Calculated properties

cubic palladium silicide (Pd2Si) (No. 225) | MACE-MPA-0 (machine-learned potential) | lowest optical phonon at the zone centre (negative if imaginary): 174.3 cm⁻¹
tetragonal Y4MoAl3 (No. 139) | PBEsol | density of states within about 0.2 eV of the Fermi level: 0.740 states/eV per atom | shear modulus (Hill average): 39.77 GPa | Young's modulus (Hill average): 101.6 GPa | elastic constant C11: 146.2 GPa | elastic constant C12: 20.07 GPa | elastic constant C13: 61.25 GPa
tetragonal FeCu4S4 (No. 121), +3% uniaxial strain along [001], other dimensions held | PBEsol | calculated band gap: 0.00 eV
orthorhombic Mo2PtB2 (No. 71) | PBEsol | density of states within about 0.2 eV of the Fermi level: 0.424 states/eV per atom | shear modulus (Hill average): 122.7 GPa | Young's modulus (Hill average): 325.2 GPa | Drude plasma energy (mean over directions): 4.153 eV | resistivity times mean free path, ρλ (mean over directions): 12.43 10⁻¹⁶ Ω m² | Poisson's ratio (Hill average): 0.325
2H-tin disulfide (No. 164), +2.25% shear strain between [0001] and [11-20] | HSE06+D3 (remark: without LO-TO splitting) | top optical phonon: 354 cm⁻¹ [experimental value: unstrained SnS2 (P-3m1): highest zone-centre phonon 339 cm⁻¹ (single crystal, room-temperature far-infrared reflectivity)]
Ga2GeTe4 (C2/m) | AM05 | density of states within about 0.2 eV of the Fermi level: 0.291 states/eV per atom
tetragonal CdGeBi2 (No. 122) | r2SCAN+SOC | calculated band gap: 0.00 eV
tetragonal Sr4GeS5 (No. 79), at 2 GPa | PBEsol | calculated band gap: 2.03 eV
orthorhombic Ti2MoAl5 (No. 47) | LDA | volume: 14.9 Å³ per atom
orthorhombic In2Ga3P3Te2Se (No. 25) | SCAN | hole mass (harmonic mean over directions): 0.491 m_e
orthorhombic copper metasilicate (CuSiO3) (No. 51), +1.5% uniaxial strain along [010] | LC-ωPBE (remark: not the ground state) | largest spin moment on one atom: 0.771 μB
rhombohedral LaNiPtGa (No. 160) | rev-vdW-DF2 (remark: doubtful: it includes the strain energy of another functional's geometry) | energy of formation: -0.76 eV per atom
orthorhombic Mg2ZnO3 (No. 71) | r²SCAN | lattice constant a: 2.992 Å | lattice constant b: 4.223 Å | lattice constant c: 8.963 Å | density: 4.751 g/cm³ | mean distance to the nearest neighbour: 2.100 Å | mean distance from Zn to its 6 nearest neighbours: 2.130 Å
orthorhombic Sc2Zr2Si3GeAs4 (No. 42) | r²SCAN | volume: 18.5 Å³ per atom
orthorhombic Sc4GaAlN6 (No. 38) | PBEsol | transverse speed of sound in a polycrystal: 5.698 km/s | elastic Debye temperature: 855.4 K
hexagonal Ta4Cr3 (No. 191), +3.6% uniaxial strain along [0001], other dimensions held | PET-OMat-S (machine-learned potential) | lowest optical phonon at the zone centre (negative if imaginary): 81.70 cm⁻¹
rhombohedral CaCd2Zn2Te5 (No. 160) | evGW0@r2SCAN | calculated band gap: 1.87 eV
trigonal IrPt2Al2 (No. 164), at 10 GPa | PBEsol (remark: without LO-TO splitting) | top optical phonon: 391 cm⁻¹
hexagonal LuCo3B2 (No. 191) | LDA | volume: 10.0 Å³ per atom [experimental value: volume 10.77 Å³/atom (diffraction)]
orthorhombic Lu3TaO7 (No. 20), on the lattice of La3TaO7 | r²SCAN (remark: without LO-TO splitting) | top optical phonon: 784 cm⁻¹
tetragonal LaAs2O4I (No. 123) | r²SCAN | energy of formation: -1.71 eV per atom
tetragonal Ru4CoAl5 (No. 123) | r2SCAN+rVV10 | volume: 12.8 Å³ per atom
Ba2SeS2 (C2/m) | PET-OMat-S (machine-learned potential) | volume: 32.0 Å³ per atom
orthorhombic silver indium sulfide (AgInS2) (No. 31) | LDA | density of states within about 0.4 eV of the Fermi level: 0.085 states/eV per atom